Q: What does LDA give for tetragonal Hg$_{2}$SiTe$_{4}$ [I$\bar{4}$2m]?
A: The electron band mass is 0.11 mₑ.

Q: What does r2SCAN give for triclinic Mg$_{2}$Zn$_{4}$Se$_{3}$S$_{2}$Te [P1]?
A: The enthalpy of formation is -1.0 eV per atom.

Task: estimate the PBEsol result for Pb4SSe2Te [R3m] (-1.5% biaxial strain in the (11-20) plane) (remark: without LO-TO splitting).
Answer: top zone-centre optical mode 202 cm-1

Q: What does M06-HF give for tetragonal BaSrTa$_{2}$N$_{2}$O$_{4}$ [I4mm]?
A: The theoretical band-gap energy is 8.6 eV.
Experiment gives BaSrTa2N2O4 (alloy, Pm-3m) a band gap of 1.95 eV (diffuse reflectance).

Q: What does PBEsol give for Mg4SeO3 [Pm-3m]?
A: The directional harmonic mean hole mass ⟨1/m$_{h}$*⟩⁻¹ is 0.618 mₑ, the arithmetic mean of the Voigt and Reuss shear moduli is 78.53 GPa, the Young's modulus (Voigt–Reuss–Hill average) is 190.2 GPa, the maximum zone-centre phonon frequency ω$_{max}$ of the modelled cell is 559.4 cm-1, the Poisson's ratio (Hill) is 0.211 and the longitudinal sound velocity v$_{l}$ (polycrystalline) is 7.605 km/s.

Q: What does PBEsol give for monoclinic BeMgSe$_{2}$ [C2]?
A: The average ε$_{∞}$ is 5.521 and the directionally averaged long-wavelength refractive index is 2.350.

Q: What does PBEsol give for tetragonal Ba$_{2}$CdTe$_{2}$F$_{2}$ [P$\bar{4}$m2]?
A: The electron band mass is 0.26 mₑ.

Q: What does PBEsol give for MnGa [Cmcm]?
A: The V/N is 13 Å^3/atom.

Task: estimate the r2SCAN result for tetragonal Zr$_{2}$AgAl [P4/mmm].
Answer: wavenumber of the lowest-lying optical phonon at the Brillouin zone centre (negative if imaginary) 110.7 cm-1

Q: What does PBEsol give for tetragonal CdSiN$_{2}$ [I$\bar{4}$2d]?
A: The enthalpy of formation is -0.7 eV per atom.

Task: estimate the r2SCAN result for clinopyroxene MgGeO3 [C2/c].
Answer: average ε$_{∞}$ 3.167 and directionally averaged long-wavelength refractive index 1.780
When MgGeO3 (phase not stated) is measured, the refractive index is 1.759 (at 589 nm, greatest principal value).

Task: estimate the AM05+SOC result for CeCuGe [P63/mmc] (+1.6% biaxial strain in the (0001) plane).
Answer: net magnetization 0.3 μ_B/atom
Experiment gives unstrained CeCuGe (P63/mmc) a saturation moment per atom of 0.4 μB (powder, 4.2 K, magnetization to 35 T extrapolated to zero field).

Task: estimate the optB88-vdW result for rhombohedral NbV$_{2}$C$_{2}$ [R$\bar{3}$m].
Answer: V/N 11 Å^3/atom

Q: What does r2SCAN+D3(BJ) give for tetragonal AgCuGa$_{4}$ [P4/mmm]?
A: The enthalpy of formation is 0.0 eV per atom.

Task: estimate the SCAN+rVV10 result for tetragonal VMnAl [I4mm].
Answer: V/N 12 Å^3/atom

Task: estimate the vdW-DF result for δ-AuSn [P63/mmc] (-2.4% biaxial strain in the (0001) plane).
Answer: wavenumber of the lowest-lying optical phonon at the Brillouin zone centre (negative if imaginary) 53.83 cm-1

Task: estimate the LMBJ result for rhombohedral CsLuTe$_{2}$ [R$\bar{3}$m].
Answer: electron band mass 0.49 mₑ

Task: estimate the PBEsol result for orthorhombic LiAgO$_{2}$ [Pmna] (on the lattice of PdAgO2).
Answer: average distance from each atom to its closest neighbor 2.047 angstrom and mean distance between the lithium site and the 4 closest atoms 2.116 angstrom

Q: What does HSE06 give for trigonal B$_{2}$Al$_{4}$AsSb$_{5}$ [P3m1] (+4.5% shear strain between [0001] and [1-100])?
A: The theoretical direct band gap is 0.391 eV.

Q: What does MACE-MPA-0 (machine-learned potential) give for monoclinic Sr$_{2}$CN$_{2}$ClBr [Cm]?
A: The wavenumber of the lowest-lying optical phonon at the Brillouin zone centre (negative if imaginary) is 77.31 cm-1.

Task: estimate the TPSS result for L12 TiNi$_{3}$.
Answer: V/N 11 Å^3/atom
Experiment gives TiNi3 (P63/mmc) a volume of 11.67 Å³/atom (diffraction).

Task: estimate the r2SCAN+D3(BJ) result for rhombohedral Mg$_{3}$ZnS$_{2}$Se$_{2}$ [R3m] (remark: without LO-TO splitting).
Answer: top zone-centre optical mode 394 cm-1

Q: What does HSE06+D3 give for tetradymite-type Te$_{2}$Bi$_{2}$Se?
A: The theoretical band-gap energy is 0.6 eV.
Experiment gives it a band gap of 0.3 eV (n-type).

Q: What does HSE12s give for monoclinic Pd$_{5}$Sn [C2/m] (-1.5% biaxial strain in the (010) plane)?
A: The V/N is 15 Å^3/atom.